Relaxed structures from a DFT study of interstitial Co in ZrSiO4 (I41/amd)

They can include metastable forms and reference structures, such as a clean host or a free molecule. Learned potentials proposed many of the starting structures, and made any amorphous part.

A periodic cell (CoO64Si16Zr16, charge +2, net moment 1 μB), relaxed in DD-RSH-CAM with forces of up to 0.14 eV/Å left:
97
Lattice="6.6226 -6.6226 5.988 6.6226 6.6226 5.988 -6.6226 -6.6226 5.988" pbc="T T T"
Co 1.647 0.181 1.492
O 1.217 -1.524 2.637
O -1.214 -1.72 2.651
Si -0.006 -1.634 3.731
Zr 3.369 1.67 3.766
O 3.333 -0.47 4.134
O 3.322 -2.883 4.167
O 0.046 -2.857 4.785
O -0.032 -0.425 4.804
Zr 0.019 -4.967 5.212
Si 3.307 -1.656 5.241
O 4.488 -4.983 5.641
O -2.089 -4.899 5.58
O 2.091 1.64 5.603
O 2.091 -4.986 5.66
O 4.512 1.659 5.65
O -4.573 -5.088 5.918
O 2.095 -1.655 6.309
O 4.514 -1.656 6.313
Si 3.294 -4.976 6.742
Si -3.176 -4.898 6.733
Zr -0.006 -1.666 6.732
Zr 6.611 -1.653 6.738
Si 3.284 1.646 6.708
Zr 6.474 4.833 6.68
O -0.026 -6.183 7.142
O -0.008 -3.767 7.144
O 6.494 -3.751 7.122
O 6.618 0.429 7.139
O 6.64 2.836 7.143
O 6.418 -6.189 7.182
O -3.125 -6.19 7.779
O 3.32 -6.183 7.819
O -3.2 -3.751 7.84
O 3.302 -3.767 7.817
O 3.291 0.446 7.793
O 3.282 2.851 7.791
Zr 3.284 -8.283 8.249
Si 0 -4.976 8.219
Si 6.47 -4.897 8.229
Zr 3.298 -1.666 8.23
Si 6.626 1.623 8.22
Zr -3.179 -8.412 8.28
O 1.219 -8.274 8.644
O -1.221 -1.657 8.649
O 7.815 -1.679 8.641
O -1.175 -8.322 8.658
O 1.198 -1.655 8.652
O 5.395 -1.675 8.66
O 7.865 -5.087 9.045
O -1.195 -4.982 9.319
O 1.203 -4.985 9.3
O 5.409 1.647 9.27
O 7.828 1.63 9.302
O 5.383 -4.899 9.381
Si 0.035 -8.296 9.735
Zr 3.274 -4.967 9.75
Si -0.013 -1.657 9.721
Si 6.612 -1.676 9.726
Zr 3.338 1.644 9.66
Zr 9.912 1.612 9.739
O 3.31 -7.088 10.146
O 9.896 -2.883 10.149
O 9.912 -0.465 10.149
O 3.266 -9.52 10.154
O 3.249 -2.857 10.176
O 3.326 -0.425 10.156
O 0.02 -9.506 10.8
O 0.004 -7.087 10.8
O -0.029 -2.884 10.795
O 6.651 -2.897 10.794
O -0.039 -0.469 10.827
O 6.606 -0.466 10.803
Zr -0.075 -11.575 11.194
Si 3.304 -8.299 11.223
Zr 0.006 -5.012 11.207
Si 9.881 -1.674 11.215
Si 3.3 -1.634 11.23
Zr 6.578 -4.979 11.291
O 2.089 -4.992 11.648
O 4.508 -4.976 11.679
O 2.101 -8.302 12.308
O 4.522 -8.298 12.288
O 4.508 -1.72 12.309
O 8.697 -1.651 12.305
O 11.091 -1.7 12.291
O 2.077 -1.524 12.323
Si 3.291 -4.999 12.729
Zr 6.632 -1.66 12.702
O 6.626 -6.178 13.156
O 6.635 -3.771 13.158
O 3.298 -6.194 13.81
O 3.276 -3.786 13.806
Zr 3.307 -8.276 14.209
Si 6.632 -4.976 14.24
O 5.405 -4.963 15.299
O 7.825 -4.983 15.345

A periodic cell (CoO64Si16Zr16, charge +4, net moment 5 μB), relaxed in HSE06 with forces of up to 0.18 eV/Å left:
97
Lattice="6.6226 -6.6226 5.988 6.6226 6.6226 5.988 -6.6226 -6.6226 5.988" pbc="T T T"
Co 1.635 0.154 1.568
O -1.218 -1.73 2.645
O 1.229 -1.42 2.641
Si -0.027 -1.62 3.739
Zr 3.408 1.671 3.775
O 3.355 -0.461 4.126
O 3.335 -2.89 4.169
O 0.095 -2.856 4.772
O -0.065 -0.421 4.836
Zr 0.022 -4.974 5.205
Si 3.342 -1.651 5.235
O -2.116 -4.894 5.541
O 4.488 -4.989 5.644
O 2.085 1.625 5.576
O 4.525 1.66 5.641
O 2.079 -4.979 5.668
O -4.632 -5.192 6.061
O 4.54 -1.653 6.316
O 2.126 -1.649 6.31
Zr 6.44 4.814 6.631
Si -3.158 -4.885 6.732
Zr 0.125 -1.669 6.741
Zr 6.594 -1.647 6.747
Si 3.28 1.639 6.689
Si 3.288 -4.977 6.752
O -0.041 -6.18 7.135
O -0.022 -3.747 7.129
O 6.466 -3.736 7.119
O 6.629 0.425 7.134
O 6.672 2.852 7.137
O 6.397 -6.2 7.19
O -3.106 -6.173 7.795
O 3.333 -6.191 7.829
O 3.31 -3.758 7.828
O -3.141 -3.685 7.785
O 3.291 0.429 7.776
O 3.279 2.853 7.769
Zr 3.284 -8.282 8.211
Si 0.006 -4.966 8.209
Si 6.44 -4.878 8.227
Zr 3.318 -1.672 8.247
Si 6.647 1.627 8.211
Zr -3.123 -8.45 8.29
O 1.244 -8.261 8.646
O -1.238 -1.65 8.6
O -1.157 -8.321 8.663
O 1.211 -1.656 8.65
O 5.379 -1.671 8.672
O 7.807 -1.688 8.657
O 7.894 -5.131 8.972
O -1.194 -4.978 9.315
O 1.217 -4.974 9.29
O 7.847 1.621 9.302
O 5.418 1.659 9.258
O 5.39 -4.895 9.411
Zr 3.36 1.62 9.608
Si 0.06 -8.296 9.742
Si -0.036 -1.652 9.695
Si 6.597 -1.676 9.743
Zr 3.271 -4.94 9.754
Zr 9.91 1.614 9.754
O 3.203 -9.564 10.141
O 9.871 -2.887 10.144
O 3.306 -7.078 10.165
O 3.228 -2.857 10.196
O 9.894 -0.462 10.154
O 3.318 -0.412 10.159
O 0.048 -9.514 10.805
O 0.025 -7.083 10.807
O -0.048 -2.89 10.771
O 6.652 -2.905 10.81
O -0.062 -0.467 10.816
O 6.592 -0.455 10.812
Zr -0.1 -11.574 11.194
Si 3.178 -8.327 11.154
Zr 0.02 -5.015 11.198
Si 9.856 -1.676 11.218
Si 3.29 -1.62 11.241
Zr 6.563 -4.957 11.328
O 2.083 -4.99 11.644
O 4.509 -4.976 11.689
O 4.549 -8.302 12.153
O 2.103 -8.33 12.338
O 4.502 -1.724 12.322
O 8.679 -1.651 12.313
O 11.078 -1.703 12.284
O 2.056 -1.487 12.351
Si 3.282 -5.01 12.733
Zr 6.628 -1.647 12.71
O 6.639 -6.19 13.17
O 6.646 -3.765 13.175
O 3.314 -6.23 13.794
O 3.258 -3.796 13.818
Zr 3.255 -8.259 14.279
Si 6.644 -4.98 14.26
O 5.396 -4.961 15.304
O 7.84 -4.997 15.374

A periodic cell (CoO64Si16Zr16, charge +4, net moment 1 μB), relaxed in HSE06 with forces of up to 0.18 eV/Å left:
97
Lattice="6.6226 -6.6226 5.988 6.6226 6.6226 5.988 -6.6226 -6.6226 5.988" pbc="T T T"
Co 1.65 0.152 1.496
O -1.214 -1.727 2.648
O 1.256 -1.381 2.642
Si -0.005 -1.603 3.727
Zr 3.406 1.658 3.764
O 3.371 -0.458 4.145
O 3.333 -2.892 4.176
O 0.118 -2.846 4.759
O -0.064 -0.416 4.842
Zr 0.018 -4.966 5.205
Si 3.345 -1.655 5.241
O -2.135 -4.904 5.546
O 2.075 1.626 5.558
O 4.521 1.666 5.636
O 2.079 -4.978 5.673
O 4.49 -5.001 5.656
O -4.659 -5.194 6.109
O 4.54 -1.663 6.326
O 2.128 -1.648 6.316
Zr 6.455 4.829 6.645
Si -3.174 -4.903 6.742
Zr 0.121 -1.671 6.738
Zr 6.589 -1.655 6.75
Si 3.271 1.643 6.674
Si 3.287 -4.975 6.758
O -0.04 -6.179 7.132
O 6.445 -3.757 7.116
O -0.018 -3.749 7.125
O 6.627 0.422 7.137
O 6.684 2.853 7.14
O 6.441 -6.244 7.184
O -3.142 -6.215 7.792
O 3.337 -6.188 7.838
O 3.311 -3.757 7.839
O -3.12 -3.701 7.793
O 3.287 0.433 7.761
O 3.272 2.856 7.757
Zr 3.284 -8.281 8.207
Si 0.01 -4.967 8.208
Si 6.467 -4.912 8.211
Zr 3.316 -1.668 8.249
Si 6.652 1.627 8.212
Zr -3.16 -8.417 8.306
O 1.24 -8.256 8.65
O -1.237 -1.659 8.597
O 1.206 -1.658 8.649
O -1.167 -8.32 8.665
O 5.378 -1.678 8.678
O 7.807 -1.699 8.657
O 7.956 -5.185 8.857
O -1.196 -4.992 9.306
O 1.22 -4.976 9.292
O 7.847 1.611 9.308
O 5.421 1.665 9.258
O 5.428 -4.913 9.409
Zr 3.367 1.628 9.587
Si 0.051 -8.298 9.743
Si -0.04 -1.657 9.696
Si 6.597 -1.681 9.746
Zr 3.277 -4.932 9.757
Zr 9.911 1.618 9.757
O 3.196 -9.56 10.138
O 9.867 -2.892 10.142
O 3.324 -0.399 10.144
O 3.309 -7.077 10.169
O 3.21 -2.841 10.216
O 9.892 -0.463 10.152
O 0.045 -9.516 10.81
O 0.022 -7.086 10.813
O -0.044 -2.89 10.776
O 6.653 -2.912 10.813
O -0.078 -0.465 10.805
O 6.589 -0.458 10.814
Zr -0.1 -11.584 11.197
Si 3.181 -8.327 11.159
Zr 0.013 -5.014 11.2
Si 9.857 -1.679 11.217
Si 3.287 -1.588 11.242
Zr 6.549 -4.958 11.358
O 2.079 -4.995 11.641
O 4.5 -4.964 11.691
O 4.559 -8.304 12.144
O 2.107 -8.339 12.344
O 4.489 -1.714 12.328
O 11.079 -1.701 12.285
O 8.679 -1.646 12.314
O 2.035 -1.396 12.341
Si 3.271 -4.999 12.738
Zr 6.624 -1.646 12.718
O 6.637 -6.188 13.183
O 6.644 -3.765 13.188
O 3.312 -6.222 13.797
O 3.239 -3.781 13.815
Zr 3.265 -8.26 14.282
Si 6.645 -4.978 14.274
O 5.392 -4.956 15.309
O 7.843 -4.994 15.385

A periodic cell (CoO64Si16Zr16, charge +3, net moment 4 μB), relaxed in HSE06 with forces of up to 0.14 eV/Å left:
97
Lattice="6.6226 -6.6226 5.988 6.6226 6.6226 5.988 -6.6226 -6.6226 5.988" pbc="T T T"
Co 1.646 0.173 1.494
O -1.21 -1.725 2.643
O 1.242 -1.455 2.629
Si -0.005 -1.616 3.729
Zr 3.406 1.677 3.776
O 3.346 -0.458 4.135
O 3.325 -2.89 4.173
O 0.07 -2.855 4.766
O -0.03 -0.404 4.806
Zr 0.022 -4.966 5.209
Si 3.311 -1.652 5.247
O 4.485 -4.986 5.641
O -2.103 -4.898 5.554
O 2.082 1.638 5.575
O 4.523 1.668 5.65
O 2.076 -4.984 5.667
O -4.61 -5.181 6.035
O 2.09 -1.651 6.31
O 4.525 -1.654 6.317
Si 3.285 -4.974 6.749
Si -3.141 -4.897 6.746
Zr -0.003 -1.668 6.731
Zr 6.611 -1.648 6.744
Si 3.274 1.649 6.693
Zr 6.433 4.811 6.654
O -0.039 -6.189 7.139
O -0.016 -3.761 7.134
O 6.472 -3.748 7.114
O 6.625 0.424 7.135
O 6.666 2.845 7.141
O 6.383 -6.213 7.179
O -3.089 -6.213 7.782
O 3.333 -6.189 7.823
O 3.31 -3.761 7.827
O -3.178 -3.749 7.846
O 3.282 0.441 7.779
O 3.272 2.861 7.777
Zr 3.282 -8.275 8.246
Si 0.009 -4.974 8.212
Si 6.435 -4.896 8.215
Zr 3.297 -1.668 8.23
Si 6.639 1.623 8.215
Zr -3.139 -8.434 8.307
O 1.236 -8.268 8.643
O -1.231 -1.654 8.643
O 7.818 -1.695 8.638
O -1.162 -8.325 8.665
O 1.204 -1.651 8.651
O 5.382 -1.676 8.666
O 7.903 -5.18 8.927
O -1.192 -4.986 9.319
O 1.217 -4.983 9.295
O 7.837 1.629 9.306
O 5.411 1.654 9.26
O 5.397 -4.898 9.406
Zr 3.358 1.649 9.619
Si 0.057 -8.295 9.742
Si -0.017 -1.652 9.714
Si 6.609 -1.681 9.727
Zr 9.901 1.607 9.747
Zr 3.272 -4.965 9.751
O 3.317 -7.082 10.147
O 9.879 -2.892 10.145
O 9.904 -0.458 10.144
O 3.257 -9.536 10.153
O 3.224 -2.855 10.195
O 3.324 -0.404 10.155
O 0.037 -9.514 10.805
O 0.013 -7.08 10.805
O -0.031 -2.89 10.787
O 6.66 -2.913 10.796
O -0.052 -0.458 10.825
O 6.599 -0.459 10.802
Zr -0.113 -11.569 11.186
Si 3.307 -8.303 11.221
Zr 0.015 -5.015 11.203
Si 9.86 -1.672 11.207
Si 3.299 -1.616 11.232
Zr 6.558 -4.973 11.329
O 2.08 -4.994 11.643
O 4.505 -4.97 11.689
O 2.099 -8.318 12.311
O 4.534 -8.298 12.283
O 4.504 -1.725 12.318
O 11.079 -1.703 12.283
O 8.681 -1.646 12.305
O 2.051 -1.456 12.332
Si 3.277 -5 12.734
Zr 6.634 -1.652 12.701
O 6.634 -6.181 13.171
O 6.644 -3.762 13.172
O 3.292 -6.199 13.814
O 3.25 -3.778 13.809
Zr 3.304 -8.271 14.207
Si 6.643 -4.973 14.257
O 5.394 -4.954 15.3
O 7.834 -4.984 15.374

A periodic cell (CoO64Si16Zr16, charge +3), relaxed in HSE06:
97
Lattice="6.6226 -6.6226 5.988 6.6226 6.6226 5.988 -6.6226 -6.6226 5.988" pbc="T T T"
Co 1.647 0.14 1.493
O -1.2 -1.714 2.642
O 1.258 -1.39 2.627
Si 0.002 -1.589 3.728
Zr 3.397 1.665 3.765
O 3.358 -0.461 4.148
O 3.32 -2.893 4.178
O 0.09 -2.842 4.751
O -0.029 -0.389 4.816
Zr 0.017 -4.961 5.206
Si 3.315 -1.657 5.253
O -2.13 -4.91 5.558
O 2.073 1.641 5.564
O 4.523 1.67 5.642
O 2.076 -4.983 5.669
O 4.489 -5 5.653
O -4.656 -5.207 6.107
O 2.092 -1.653 6.314
O 4.526 -1.663 6.325
Zr 6.443 4.827 6.648
Zr -0.001 -1.663 6.731
Zr 6.611 -1.656 6.744
Si 3.271 1.651 6.678
Si 3.284 -4.973 6.754
Si -3.173 -4.919 6.75
O -0.042 -6.185 7.131
O -0.013 -3.761 7.123
O 6.45 -3.765 7.114
O 6.623 0.424 7.137
O 6.677 2.852 7.145
O 6.44 -6.246 7.179
O -3.146 -6.246 7.781
O 3.336 -6.185 7.83
O -3.156 -3.765 7.847
O 3.307 -3.761 7.838
O 3.282 0.445 7.765
O 3.272 2.865 7.763
Zr 3.285 -8.271 8.244
Si 0.01 -4.973 8.207
Si 6.467 -4.919 8.211
Zr 3.294 -1.663 8.23
Si 6.647 1.626 8.214
Zr -3.149 -8.418 8.313
O 1.235 -8.264 8.643
O -1.233 -1.663 8.637
O 1.201 -1.654 8.646
O 7.815 -1.702 8.638
O -1.163 -8.321 8.667
O 5.379 -1.679 8.67
O 7.95 -5.206 8.855
O -1.195 -4.999 9.307
O 1.218 -4.983 9.291
O 7.839 1.625 9.311
O 5.417 1.659 9.26
O 5.424 -4.909 9.403
Zr 3.368 1.656 9.596
Si 0.056 -8.298 9.744
Si -0.021 -1.657 9.709
Si 6.608 -1.682 9.73
Zr 9.906 1.605 9.745
Zr 3.277 -4.962 9.756
O 3.256 -9.537 10.149
O 3.321 -7.081 10.146
O 9.877 -2.895 10.141
O 9.903 -0.461 10.139
O 3.323 -0.389 10.145
O 3.204 -2.842 10.21
O 0.04 -9.518 10.807
O 0.013 -7.084 10.809
O -0.027 -2.893 10.784
O 6.66 -2.914 10.801
O -0.064 -0.461 10.813
O 6.595 -0.459 10.803
Zr -0.102 -11.58 11.195
Si 3.309 -8.305 11.219
Zr 0.012 -5.018 11.202
Si 9.861 -1.675 11.205
Si 3.292 -1.589 11.232
Zr 6.548 -4.967 11.354
O 2.077 -4.998 11.639
O 4.499 -4.964 11.689
O 2.101 -8.324 12.311
O 4.538 -8.302 12.278
O 4.494 -1.714 12.319
O 11.079 -1.698 12.283
O 8.681 -1.641 12.306
O 2.036 -1.39 12.334
Si 3.269 -4.997 12.736
Zr 6.631 -1.649 12.707
O 6.635 -6.178 13.184
O 6.644 -3.758 13.186
O 3.293 -6.199 13.813
O 3.239 -3.77 13.804
Zr 3.306 -8.279 14.203
Si 6.645 -4.971 14.271
O 5.393 -4.953 15.306
O 7.844 -4.981 15.384

A periodic cell (CoO64Si16Zr16, charge -3), relaxed in HSE06 with forces of up to 0.13 eV/Å left:
97
Lattice="6.6226 -6.6226 5.988 6.6226 6.6226 5.988 -6.6226 -6.6226 5.988" pbc="T T T"
Co 1.524 -0.102 2.384
O 1.278 -2.003 2.545
O -1.194 -1.625 2.661
Si 0.124 -1.321 3.661
Zr 3.02 1.527 3.659
O 3.341 -2.915 4.189
O 3.579 -0.489 4.209
O 0.09 -2.69 4.764
O -0.194 -0.353 4.998
Zr -0.005 -4.818 5.194
Si 3.387 -1.688 5.249
O -4.521 -5.024 5.614
O -2.102 -4.919 5.638
O 4.469 -4.942 5.624
O 2.063 -4.967 5.653
O 2.067 1.536 5.71
O 4.535 1.625 5.69
O 2.147 -1.617 6.298
O 4.565 -1.752 6.368
Si -3.331 -4.994 6.707
Si 3.287 -4.981 6.724
Zr -0.004 -1.605 6.684
Si 3.318 1.617 6.729
Zr 6.621 4.982 6.697
Zr 6.647 -1.728 6.779
O 6.37 -6.19 6.964
O -0.022 -6.141 7.145
O -0.012 -3.721 7.123
O 6.562 2.832 7.085
O 6.69 -3.806 7.186
O 6.616 0.4 7.186
O -3.216 -6.278 7.702
O 3.293 -6.204 7.789
O -3.368 -3.797 7.789
O 3.292 -3.77 7.8
O 3.344 0.421 7.836
O 3.287 2.849 7.797
Zr -3.264 -8.352 8.238
Zr 3.378 -8.297 8.225
Si -0.031 -4.932 8.229
Zr 3.329 -1.678 8.228
Si 6.61 1.665 8.199
Si 6.841 -5.044 8.362
O -1.215 -1.679 8.628
O 1.243 -1.685 8.632
O -1.139 -8.308 8.651
O 1.275 -8.261 8.679
O 5.418 -1.651 8.668
O 7.838 -1.614 8.698
O -1.245 -4.953 9.293
O 1.215 -4.953 9.276
O 5.412 -4.991 9.302
O 5.406 1.723 9.295
O 7.834 1.7 9.274
O 7.675 -4.224 9.63
Si 0.053 -8.288 9.748
Zr 3.363 -4.988 9.713
Si 0.01 -1.678 9.687
Zr 3.304 1.646 9.716
Zr 9.928 1.639 9.717
Si 6.608 -1.583 9.77
O 3.315 -9.508 10.143
O 3.354 -2.888 10.117
O 9.939 -2.878 10.122
O 3.361 -0.455 10.145
O 3.333 -7.077 10.167
O 9.945 -0.444 10.161
O 0.016 -0.44 10.713
O 0.024 -9.503 10.824
O 0.029 -7.078 10.822
O -0.014 -2.886 10.762
O 6.633 -0.31 10.777
O 6.428 -2.682 10.951
Si 3.318 -8.302 11.229
Zr -0.064 -4.98 11.19
Si 3.333 -1.684 11.209
Si 9.921 -1.69 11.209
Zr -0.038 -11.616 11.273
Zr 6.587 -4.849 11.267
O 2.068 -5 11.638
O 4.492 -4.953 11.65
O 2.074 -1.725 12.193
O 4.503 -8.35 12.326
O 2.096 -8.31 12.302
O 4.512 -1.671 12.322
O 8.703 -1.665 12.282
O 11.128 -1.708 12.29
Si 3.275 -5.016 12.715
Zr 6.615 -1.582 12.752
O 6.607 -6.176 13.232
O 6.63 -3.726 13.172
O 3.296 -6.239 13.785
O 3.329 -3.826 13.805
Zr 3.314 -8.336 14.238
Si 6.622 -4.941 14.252
O 5.398 -4.938 15.315
O 7.854 -4.938 15.297

A periodic cell (CoO64Si16Zr16, charge -2, net moment 1 μB), relaxed in HSE06 with forces of up to 0.15 eV/Å left:
97
Lattice="6.6226 -6.6226 5.988 6.6226 6.6226 5.988 -6.6226 -6.6226 5.988" pbc="T T T"
Co 1.478 -0.097 2.631
O 1.329 -2.075 2.725
O -1.229 -1.713 2.7
Si 0.059 -1.515 3.712
Zr 3.311 1.71 3.791
O 3.383 -2.851 4.133
O 3.287 -0.417 4.182
O -0.012 -2.795 4.822
O -0.072 -0.432 4.968
Zr -0.033 -4.889 5.219
Si 3.335 -1.657 5.226
O 4.387 -4.768 5.53
O -4.561 -5.009 5.653
O -2.131 -4.965 5.672
O 2.023 -4.96 5.663
O 2.106 1.668 5.717
O 4.529 1.656 5.67
O 2.12 -1.679 6.303
O 4.547 -1.652 6.311
Si -3.361 -4.97 6.742
Si 3.276 -4.945 6.701
Zr -0.002 -1.64 6.73
O 5.89 -6.072 6.849
Zr 6.642 -1.721 6.754
Si 3.332 1.656 6.763
Zr 6.682 5.167 6.851
O -0.024 -6.17 7.148
O 6.596 2.864 7.109
O 6.692 -3.836 7.162
O -0.021 -3.742 7.157
O 6.622 0.42 7.177
O -3.297 -6.194 7.823
O 3.283 -6.174 7.769
O -3.329 -3.752 7.814
O 3.312 -3.749 7.797
O 3.335 0.431 7.823
O 3.318 2.867 7.836
Si 6.601 -5.239 8.143
Zr -3.262 -8.365 8.184
Zr 3.357 -8.28 8.224
Si -0.001 -4.962 8.233
Zr 3.324 -1.665 8.219
Si 6.604 1.679 8.207
O -1.173 -8.264 8.646
O 1.245 -1.657 8.628
O 5.425 -1.672 8.648
O 1.251 -8.266 8.659
O 7.859 -1.651 8.667
O -1.198 -1.626 8.661
O -1.213 -4.964 9.308
O 1.237 -4.983 9.278
O 5.416 -4.989 9.306
O 5.394 1.684 9.307
O 7.82 1.679 9.294
O 7.864 -4.782 9.444
Si 0.032 -8.255 9.733
Zr 3.354 -4.98 9.697
Si 0.039 -1.667 9.725
Si 6.634 -1.634 9.733
Zr 3.288 1.652 9.745
Zr 9.896 1.681 9.706
O 3.337 -7.073 10.15
O 3.348 -2.885 10.121
O 3.332 -0.453 10.142
O 3.298 -9.509 10.17
O 9.976 -2.833 10.154
O 9.956 -0.409 10.168
O 0.032 -2.92 10.723
O 0.004 -9.477 10.806
O 0.018 -7.051 10.812
O 6.613 -2.821 10.832
O 0.093 -0.44 10.776
O 6.624 -0.397 10.784
Zr -0.099 -11.58 11.213
Si 3.316 -8.287 11.23
Zr 0.015 -4.93 11.235
Zr 6.638 -4.929 11.211
Si 3.337 -1.679 11.206
Si 9.963 -1.628 11.241
O 2.115 -4.988 11.625
O 4.54 -4.985 11.632
O 2.095 -8.282 12.301
O 4.509 -8.3 12.329
O 2.136 -1.724 12.275
O 4.562 -1.673 12.273
O 11.15 -1.682 12.326
O 8.722 -1.648 12.287
Si 3.325 -5.015 12.697
Zr 6.648 -1.625 12.719
O 6.616 -3.725 13.145
O 6.639 -6.168 13.171
O 3.301 -6.222 13.779
O 3.367 -3.815 13.778
Zr 3.331 -8.285 14.227
Si 6.63 -4.945 14.217
O 5.402 -4.965 15.281
O 7.849 -4.935 15.278

A periodic cell (CoO64Si16Zr16, charge +3), relaxed in DD-RSH-CAM with forces of up to 0.10 eV/Å left:
97
Lattice="6.6226 -6.6226 5.988 6.6226 6.6226 5.988 -6.6226 -6.6226 5.988" pbc="T T T"
Co 1.647 0.149 1.492
O -1.186 -1.708 2.638
O 1.258 -1.372 2.626
Si 0.011 -1.583 3.723
Zr 3.4 1.665 3.769
O 3.326 -2.888 4.18
O 3.365 -0.473 4.153
O 0.088 -2.83 4.748
O -0.027 -0.395 4.815
Zr 0.016 -4.958 5.207
Si 3.318 -1.659 5.256
O -2.141 -4.913 5.565
O 2.083 1.642 5.57
O 4.516 1.67 5.641
O 2.083 -4.984 5.669
O 4.48 -5.001 5.651
O -4.651 -5.202 6.125
O 2.102 -1.654 6.316
O 4.521 -1.666 6.328
Zr 6.43 4.818 6.641
Zr -0.001 -1.664 6.728
Zr 6.61 -1.659 6.747
Si 3.274 1.651 6.681
Si 3.285 -4.974 6.753
Si -3.174 -4.921 6.759
O -0.04 -6.179 7.133
O -0.012 -3.769 7.125
O 6.445 -3.773 7.109
O 6.621 0.43 7.138
O 6.671 2.844 7.143
O 6.465 -6.24 7.17
O -3.171 -6.24 7.791
O 3.334 -6.179 7.829
O 3.306 -3.769 7.836
O 3.288 0.453 7.769
O 3.278 2.856 7.766
O -3.152 -3.773 7.852
Zr 3.283 -8.271 8.25
Si 0.009 -4.973 8.208
Si 6.468 -4.92 8.203
Zr 3.294 -1.664 8.234
Si 6.643 1.626 8.213
Zr -3.136 -8.428 8.32
O 1.23 -8.265 8.645
O -1.228 -1.666 8.634
O 1.192 -1.654 8.645
O 7.806 -1.701 8.638
O -1.155 -8.325 8.667
O 5.385 -1.68 8.671
O 7.944 -5.202 8.836
O -1.187 -5.001 9.31
O 1.211 -4.984 9.291
O 7.831 1.624 9.308
O 5.422 1.662 9.261
O 5.435 -4.913 9.396
Zr 3.371 1.655 9.596
Si 0.058 -8.3 9.744
Si -0.024 -1.659 9.705
Si 6.606 -1.682 9.73
Zr 9.902 1.598 9.746
Zr 3.277 -4.958 9.755
O 3.263 -9.526 10.145
O 3.319 -7.087 10.147
O 9.879 -2.89 10.144
O 9.901 -0.471 10.14
O 3.321 -0.395 10.145
O 3.206 -2.83 10.213
O 0.037 -9.512 10.805
O 0.015 -7.093 10.809
O -0.033 -2.888 10.782
O 6.654 -2.903 10.804
O -0.072 -0.472 10.808
O 6.598 -0.465 10.802
Zr -0.105 -11.58 11.191
Si 3.311 -8.304 11.219
Zr 0.015 -5.025 11.201
Si 9.858 -1.677 11.205
Si 3.282 -1.583 11.237
Zr 6.545 -4.968 11.354
O 2.086 -4.999 11.642
O 4.494 -4.961 11.688
O 2.111 -8.324 12.311
O 4.531 -8.303 12.277
O 4.48 -1.708 12.322
O 11.07 -1.702 12.282
O 8.687 -1.642 12.305
O 2.036 -1.372 12.335
Si 3.273 -4.997 12.736
Zr 6.633 -1.648 12.701
O 6.629 -6.169 13.18
O 6.639 -3.766 13.183
O 3.295 -6.193 13.812
O 3.245 -3.778 13.806
Zr 3.308 -8.281 14.2
Si 6.642 -4.971 14.268
O 5.401 -4.953 15.308
O 7.833 -4.981 15.378

A periodic cell (CoO64Si16Zr16, charge +3, net moment 4 μB), relaxed in DD-RSH-CAM with forces of up to 0.11 eV/Å left:
97
Lattice="6.6226 -6.6226 5.988 6.6226 6.6226 5.988 -6.6226 -6.6226 5.988" pbc="T T T"
Co 1.647 0.165 1.493
O -1.199 -1.718 2.639
O 1.241 -1.432 2.629
Si 0.001 -1.607 3.724
Zr 3.411 1.676 3.779
O 3.355 -0.47 4.14
O 3.332 -2.885 4.177
O 0.067 -2.842 4.761
O -0.032 -0.41 4.808
Zr 0.022 -4.962 5.21
Si 3.314 -1.653 5.25
O 4.476 -4.99 5.642
O -2.114 -4.9 5.559
O 2.091 1.64 5.578
O 4.516 1.668 5.648
O 2.082 -4.984 5.667
O -4.606 -5.181 6.056
O 2.099 -1.653 6.311
O 4.519 -1.657 6.321
Zr 6.416 4.803 6.642
Si 3.284 -4.975 6.749
Zr -0.001 -1.667 6.73
Zr 6.608 -1.65 6.745
Si 3.275 1.649 6.692
Si -3.144 -4.898 6.751
O -0.036 -6.183 7.139
O -0.015 -3.769 7.134
O 6.46 -3.755 7.111
O 6.625 0.431 7.136
O 6.659 2.838 7.139
O 6.403 -6.205 7.17
O -3.11 -6.205 7.791
O 3.329 -6.184 7.822
O -3.166 -3.755 7.85
O 3.309 -3.769 7.827
O 3.288 0.45 7.779
O 3.279 2.853 7.777
Zr 3.279 -8.275 8.25
Si 0.009 -4.975 8.212
Si 6.438 -4.898 8.21
Zr 3.295 -1.667 8.23
Si 6.636 1.624 8.214
Zr -3.122 -8.442 8.319
O 1.232 -8.271 8.648
O -1.226 -1.658 8.639
O 1.195 -1.653 8.65
O 7.808 -1.698 8.636
O -1.152 -8.328 8.668
O 5.389 -1.675 8.667
O 7.899 -5.181 8.906
O -1.182 -4.99 9.319
O 1.211 -4.983 9.295
O 7.829 1.631 9.302
O 5.417 1.655 9.261
O 5.407 -4.9 9.402
Zr 3.36 1.648 9.613
Si 0.06 -8.298 9.744
Si -0.021 -1.654 9.71
Si 6.608 -1.68 9.727
Zr 3.273 -4.961 9.751
Zr 9.9 1.6 9.75
O 3.314 -7.089 10.148
O 9.881 -2.888 10.145
O 9.899 -0.467 10.144
O 3.264 -9.524 10.15
O 3.227 -2.842 10.201
O 3.325 -0.41 10.153
O 0.035 -9.51 10.805
O 0.017 -7.09 10.805
O -0.038 -2.885 10.784
O 6.653 -2.902 10.799
O -0.061 -0.47 10.82
O 6.602 -0.466 10.801
Zr -0.118 -11.569 11.182
Si 3.308 -8.302 11.222
Zr 0.016 -5.022 11.2
Si 9.856 -1.675 11.204
Si 3.293 -1.607 11.237
Zr 6.557 -4.974 11.335
O 2.087 -4.992 11.646
O 4.499 -4.968 11.688
O 2.108 -8.32 12.313
O 4.527 -8.298 12.282
O 4.493 -1.719 12.322
O 11.069 -1.705 12.28
O 8.684 -1.648 12.301
O 2.053 -1.432 12.332
Si 3.28 -4.999 12.735
Zr 6.638 -1.652 12.698
O 6.628 -6.172 13.17
O 6.637 -3.769 13.172
O 3.292 -6.191 13.814
O 3.258 -3.785 13.81
Zr 3.307 -8.273 14.205
Si 6.641 -4.973 14.257
O 5.401 -4.954 15.301
O 7.826 -4.982 15.371
